Calculated properties

FePd$_2$Ni$_5$ (space group I4/mmm, #139), at a pressure of 1.5 GPa | DFT-r2SCAN | power reflection coefficient at 589 nm 72.89 % | optical constant n at 589 nm 2.200 | k at 589 nm 4.713 | optical constant n at 193 nm 1.101 | k at 193 nm 1.853
Au$_3$AsSSe$_3$ (space group Cm, #8) | DFT-r2SCAN | density of states within about 0.2 eV of the Fermi energy 0.405 states/eV per atom
C$_{10}$H$_4$I$_2$N$_4$S$_4$ (space group P2$_1$/c, #14) | rVV10 | volumetric mass density 2.422 g/cm^3 | average nearest-neighbor distance 1.378 Å | unit-cell parameter a 13.04 Å | unit-cell edge length b 5.326 Å | c lattice constant 11.34 Å | conventional unit cell angle β 101.8 degrees
La$_2$PbTiO$_6$ (space group R3, #146) | DFT (LDA) | computed E$_{gap}$ 2.47 eV
CdZr$_2$Mo (space group P4/mmm, #123) | MS-B86bl | density of states within about 0.2 eV of the Fermi energy 0.840 states/eV per atom
Au$_2$CdGeS$_3$Te (space group Cm, #8) | MACE-MPA-0 (machine-learned potential) (remark: without LO-TO splitting) | maximum zone-center phonon frequency (no LO-TO splitting) 316 cm^-1
Be$_2$Zn$_5$S$_7$ (space group R3m, #160), +3% isotropic strain within the (0001) plane | DFT-HSE06 | electron effective mass 0.25 m_0
NaRuO$_3$ (space group P2$_1$/m, #11) | DFT-HSE06 | largest local spin magnetic moment μ$_{spin}$ 0.631 μ_B
Ni2InCuSn4 (space group P-3m1) | DFT-r2SCAN | volumetric mass density 8.097 g/cm^3 | average nearest-neighbor distance 2.588 Å | unit-cell parameter a 4.204 Å | c lattice constant 10.32 Å | avg. NN distance at the In site (8 neighbors) 2.934 Å
C$_9$H$_6$FNO$_3$S (space group P-1, #2) | HSE06+D3 | unit-cell parameter a 5.551 Å | c lattice constant 11.41 Å | volumetric mass density 1.668 g/cm^3 | average nearest-neighbor distance 1.211 Å; vs experimental value: a = 5.682, b = 7.984, c = 11.594 Å (single crystal, 298 K, single-crystal X-ray diffraction, on the paper's own axes)
Ag$_7$Pb (space group Fm-3m, #225) | DFT-r2SCAN | unit-cell parameter a 8.410 Å | volumetric mass density 10.74 g/cm^3 | average nearest-neighbor distance 2.973 Å
B2 TiRu (space group Pm-3m) | MACE-MPA-0 (machine-learned potential) | ΔH$_f$ -0.77 eV/atom; vs experimental value: formation enthalpy -154 kJ/mol, or -0.798 eV per atom (by calorimetry)
ScMnF$_5$ (space group C2/c, #15) | DFT-r2SCAN | ΔH$_f$ -3.64 eV/atom
Li2MnCl4 (space group I-42m), spins up-up-down | PBEsol+U | magnetization M 0.24 μB per atom
NiNO$_2$F$_6$ (space group Cmmm, #65), cell parameters taken from PtNO$_2$F$_6$ | rev-vdW-DF2 (remark: doubtful: the average over energy may be far from the value at the Fermi level itself, and can even change the other way) | density of states within about 0.2 eV of the Fermi energy 0.976 states/eV per atom
Pt6FeCo5 (space group Immm) | DFT-PBEsol | magnetization M 1.21 μB per atom
TaVAl$_6$ (space group Cmmm, #65), +2% isotropic strain within the (010) plane | vdW-DF-cx | density of states within about 0.4 eV of the Fermi energy 0.255 states/eV per atom
C$_{18}$H$_8$N$_4$O$_2$ (space group C2/m, #12), at a pressure of 0.5 GPa | HSE06+D3 | longest C bond length in the first coordination shell 1.479 Å | volumetric change -3.045 %
β-tin elemental silicon (space group I4$_1$/amd, #141) | DFT-HSE06 | density of states within about 0.4 eV of the Fermi energy 0.293 states/eV per atom | energy per atom referenced to the P6/mmm structure -26.22 meV per atom
In$_3$Ga$_5$Se$_5$S$_3$ (space group P3m1, #156), +1.5% (0001) biaxial strain, out-of-plane dimension fixed | r2SCAN+D3(BJ) | average nearest-neighbor distance 2.491 Å | minimum first-shell distance around In 2.516 Å | longest In bond length in the first coordination shell 2.793 Å
Sc2Nb2Fe2SiGe3 (space group Cm), +1.5% biaxial strain in the (100) plane, other dimensions held | DFT-HSE06 | computed E$_{gap}$ 0.00 eV
cotunnite hafnium dioxide (space group Pnma, #62), +1% [010] uniaxial strain | DFT-HSE06 | computed E$_g$ (direct) 5.054 eV | median optical transition energy E$_{med}$ 10.53 eV; vs experimental value: unstrained HfO2 (monoclinic, P21/c): smallest direct gap 5.61 eV (powder, 300 K, diffuse reflectance)
CS$_2$ (carbon disulphide) (space group Cmce, #64) | HSE06+D3 | unit-cell parameter a 6.630 Å | unit-cell edge length b 5.523 Å | c lattice constant 9.699 Å | volumetric mass density 1.424 g/cm^3 | average nearest-neighbor distance 1.543 Å | minimum first-shell distance around C 1.543 Å; vs experimental value: a = 6.344, b = 5.524, c = 8.997 Å (single crystal, 143 K, single-crystal X-ray diffraction, on the paper's own axes), density 1.554 g/cm³
ZnV$_2$O$_6$ (zinc metavanadate) (space group C2, #5), uniaxial ε_[100] = -3%, ε$_⊥$ = 0 | PET-OMat-S (machine-learned potential) | strain-induced change in total energy 2.418 meV per atom | longitudinal stress in uniaxial tension (+) or compression (−) -1.690 GPa
CsHg$_2$P (space group I4$_1$/amd, #141) | MACE-MPA-0 (machine-learned potential) (remark: doubtful: it relaxed to a cell whose proportions differ from the given one's by over 8%; without LO-TO splitting) | maximum zone-center phonon frequency (no LO-TO splitting) 207 cm^-1
ZrSiO$_4$ (zirconium orthosilicate) (space group Pmmm, #47), cell parameters taken from GeSiO$_4$ | DFT-PBEsol | average nearest-neighbor distance 1.771 Å | avg. NN distance at the Zr site (6 neighbors) 1.911 Å
LaHI$_2$ (space group P6$_3$/mmc, #194) | r2SCAN-L | electron effective mass 1.51 m_0
Ta$_3$Nb$_4$Co$_6$ (space group R-3m, #166) | MACE-MPA-0 (machine-learned potential) | cell volume per atom 14.4 A^3/atom
Ir$_5$Ni$_3$ (space group I-4m2, #119) | DFT-PBEsol | density of states within about 0.2 eV of the Fermi energy 1.603 states/eV per atom
TiPt$_7$ (space group P-6m2, #187) | DFT-PBEsol | bulk modulus B$_0$ 274 GPa
MoPtCo$_6$ (space group P4/mmm, #123) | DFT-PBEsol | density of states within about 0.2 eV of the Fermi energy 1.123 states/eV per atom | spin polarization near the Fermi level -40.89 % | largest local spin magnetic moment μ$_{spin}$ 1.385 μ_B
Pb$_2$FeTaO$_6$ (lead ferrotantalate) (space group Pmm2, #25) | mBEEF (remark: not the ground state; doubtful: it includes the strain energy of another functional's geometry) | ΔH$_f$ -1.94 eV/atom